GAM run on Hf5ZrZn2P2 in Cm (remark: doubtful: it relaxed to a cell whose proportions differ from the given one's by over 8%) finished: V/N = 19.2 Å³/atom
DFT-PBEsol run on spinel magnesium scandium selenide in Fd-3m finished: V/N = 24.4 Å³/atom
hybrid DFT (HSE06) run on ScGaO3 in P6_3/mmc finished: V/N = 11.0 Å³/atom
DFT (r2SCAN) run on Co3Ni2Ag in P-6m2 finished: V/N = 11.8 Å³/atom
vdW-DF3-opt1 run on NaBeP in P4/nmm finished: V/N = 15.5 Å³/atom
hybrid DFT (HSE06) run on Ti2Ta3Si4 in P2_1/c finished: V/N = 15.5 Å³/atom
DFT (r2SCAN) run on MnPt4Ni4 in I4/mmm finished: V/N = 13.2 Å³/atom
DFT-PBEsol run on GeSi5C2 in P3m1 finished: V/N = 14.8 Å³/atom
DFT-PBEsol run on Sr6IrRhC6P4N2 in Pm finished: V/N = 20.5 Å³/atom
hybrid DFT (HSE06) run on AgZnPS3O in P1 finished: V/N = 20.8 Å³/atom
HISS+SOC run on HfZrO in P3m1 finished: V/N = 15.5 Å³/atom
DFT-PBEsol run on K2Ni3S4 in Fddd finished: V/N = 20.1 Å³/atom [expt.: volume 20.80 Å³/atom (diffraction)]